DFT results

When NaAgTe in P63/mmc is calculated with DFT-HSE06, the computed E_gap is 1.06 eV.
We ran DFT-r2SCAN on ordered ZnS₀.₁₂₅Se₀.₈₇₅ in #156 and found that its formation enthalpy is -0.86 eV/atom.
When Ga2Al2P3Sb in R3m (on the lattice of Ga2Al2P3As) is calculated with mBEEF, the computed minimum vertical band gap is 0.439 eV.
We ran MS2 on InSiCN in #156 and found that its mean atomic volume is 12.5 A^3/atom.
When ScV2B6 in P6/mmm is calculated with DFT-r2SCAN, the mean atomic volume is 8.4 A^3/atom.
When Ba₃Sr₃S₂Se₄ in #8 is calculated with DFT-HSE06, the mixing energy relative to Ba₃SSe₂ and Sr₃SSe₂ in the P3̄m1 structure is 20.19 meV per atom.
When Cu₃Ni in #139 is calculated with DFT (LDA), the formation enthalpy is 0.01 eV/atom.
We ran DFT-r2SCAN on TaZrMo2P4 in Pmm2 (on the lattice of TaNbMo2P4) and found that its electron-phonon mass enhancement parameter λ is 0.247 and its average distance an electron travels between collisions at room temperature is 8.980 nm.
We ran r2SCAN+SOC on ordered MoGe₀.₅Si₁.₅ in #99 and found that its formation enthalpy is -0.36 eV/atom.
We ran optB88-vdW on LaYSbBi in #8 and found that its density of states N(E) averaged over approximately EF ± 0.4 eV is 0.174 states/eV per atom.
When NbIrLi in P-62m (on the lattice of NbIrZn) is calculated with HSE12s, the computed E_gap is 0.00 eV.
When TaAlCu₄ in #216 is calculated with DFT-PBEsol (remark: without LO-TO splitting), the highest phonon wavenumber at q = 0 (without LO–TO splitting) is 377 cm^-1.
We ran SCAN on Al5As3Sb2 in Imm2 and found that its mean atomic volume is 25.3 A^3/atom.
When Ba₂ZrTiO₆ in #225 is calculated with optB88-vdW, the computed E_gap is 2.25 eV. When Ba2ZrTiO6 (alloy, Pm-3m) is measured, the band gap is 3.3 eV (diffuse reflectance).
We ran DFT-r2SCAN on PbHgSTe in #25 (lattice parameters set to CdHgSTe values) and found that its computed minimum vertical band gap is 1.069 eV.
We ran DFT-PBEsol on IrIn₆ in #123 and found that its mean atomic volume is 23.6 A^3/atom.
When LiLuSTe in #156 is calculated with DFT-PBEsol, the Debye temperature (elastic) is 181.9 K.
When LiAg₃I₄ in #121 is calculated with evGW0@r2SCAN, the computed E_gap is 3.62 eV.
We ran DFT-r2SCAN on Zr6GaZn in P-6m2 (remark: doubtful) and found that its electrical resistivity at 300 K is 126.1 uOhm cm.
When aluminium monoxycarbide in #115 (ε_biax = -1% in the (001) plane) is calculated with TM, the computed E_gap is 0.86 eV.
When Sn2CN4 in Aea2 is calculated with DFT-PBEsol, the computed minimum vertical band gap is 1.780 eV.
We ran DFT-PBEsol on Ti₄IrPt in #123 and found that its formation enthalpy is -0.72 eV/atom.
We ran MACE-MPA-0 (machine-learned potential) on Hf₄AlC₂Te in #187 and found that its formation enthalpy is -0.80 eV/atom.
When MnNi₇ in #225 (ε_biax = -2.25% in the (001) plane) is calculated with DFT-PBEsol, the magnetic moment per atom is 0.95 μ_B/atom.